First-principles data

Compound  Symmetry  Case  Theory  Remark  Result  experiment
brownmillerite In2Sr2O5  Ima2, no. 46  (100)-plane biaxial strain: -0.8%  HSE  -  computed lowest direct bandgap 2.274 eV  -
Si6H12N3OP  R3m  -  rVV10  doubtful  mh* (harmonic average over directions) 7.341 m0  -
orthorhombic GaAlPt2NiTi  Pmm2, no. 25  ordered Pmm2 structure with 50% unlike-atom pairs  HSE  doubtful: it includes the strain energy of another functional's geometry  configurational energy relative to the ordered Pmm2 structure containing 0% unlike pairs -7.971 meV/atom  -
cubic Tl3Lu  Pm-3m, no. 221  -  DFT-LDA  doubtful  near-Fermi-level density of states (DOS, window half-width ≈ 0.2 eV) 0.463 states/eV per atom  -
tetragonal MnCrV4  P4/mmm, no. 123  (100)-plane biaxial strain: +2.4%  r²SCAN  -  mean atomic volume 12.7 A^3/atom  -
C14H16Cu2N8S4  P-1  at 1.5 GPa  rVV10  -  mean atomic volume 10.1 A^3/atom  C14H16Cu2N8S4 (P-1) at ambient pressure: volume = 11.05 Å³/atom (100 K, diffraction)
SrMgLiSi2  P42/mmc  on the lattice of SrMgZnSi2  GGA-PBEsol  -  elastic tensor component C33 104.4 GPa; elastic tensor component C44 55.37 GPa; Voigt-Reuss-Hill Poisson ratio ν_VRH 0.216; polycrystalline longitudinal elastic wave velocity vl 6.313 km/s; transverse wave speed cT in a polycrystalline solid 3.797 km/s; θD from elastic constants 458.5 K  -
tetragonal MnRb3Cl5  I4/mcm, no. 140  constrained to the Cs3MnCl5 lattice  r²SCAN  -  net magnetic moment μ 0.56 μB/atom  -
rhombohedral Cu5HF4  R-3m, no. 166  -  RPA@r²SCAN  -  formation energy per atom -0.76 eV/atom  -
tetragonal MnTbSb2  P4/nmm, no. 129  (001)-plane biaxial strain: +1.2%  GGA-PBEsol  -  mean atomic volume 22.6 A^3/atom  -
galena (PbS)  Fm-3m, no. 225  (110)-plane biaxial strain: +1%  r²SCAN  -  mean atomic volume 27.0 A^3/atom  unstrained PbS (Fm-3m): volume = 25.91 Å³/atom (150 K, diffraction)
Rh2Ni  C2/m  -  SevenNet-0 (machine-learned potential)  -  lowest ω_opt(Γ) (< 0 if imaginary) 101.5 cm^-1  -